DFT results

* cubic NaBaHfNbO6 (space group F-43m, #216): PBEsol Hill-averaged shear modulus GH 104.3 GPa, Hill-averaged Young's modulus 262.8 GPa, single-crystal elastic constant C11 377.7 GPa, single-crystal elastic constant C12 84.12 GPa, single-crystal elastic constant C44 82.80 GPa
* orthorhombic WTi3O8 (space group Immm, #71), +2.4% biaxial strain in the (001) plane: PBEsol (remark: doubtful) strain energy Es 20.11 meV per atom, mean in-plane stress σ∥ (positive = tensile) 12.49 GPa
* triclinic Ba4Cu2Au (space group P1, #1), P1 order: SevenNet-l3i5 (machine-learned potential) Hill-averaged shear modulus GH 9.75 GPa, Hill-averaged Young's modulus 23.37 GPa, highest zone-center phonon frequency of the computed cell 166.9 cm⁻¹, Voigt-Reuss-Hill Poisson ratio ν_VRH 0.198, longitudinal sound velocity vl (polycrystalline) 2.342 km/s, polycrystalline transverse sound velocity 1.437 km/s
* Sr2Fe2O5 (space group Pbcm), -0.8% uniaxial strain along [010]: r2SCAN total magnetic moment per atom 1.05 Bohr magnetons per atom
* monoclinic BaSbO3 (space group C2/m, #12): PBEsol+D3(BJ) volume 14.9 Å³ per atom
* C22H19NOSe (space group P1), at 1 GPa: r2SCAN+D3(BJ) cell length a 6.752 Å, lattice constant b 7.616 Å, c lattice constant 8.924 Å, theoretical density 1.591 g/cc, average nearest-neighbour interatomic distance 1.138 Å, minimum distance from O to its nearest neighbors 1.225 Å; vs lab value: C22H19NOSe (P1): a = 6.916, b = 7.839, c = 9.235 Å (single crystal, 100 K, single-crystal X-ray diffraction, on the paper's own axes)
* rhombohedral InGa3N3As (space group R3m, #160): r2SCAN E_f -0.36 eV atom⁻¹
* In3NAs2 (space group P3m1), at 3 GPa: r2SCAN calculated E_gap 0.00 eV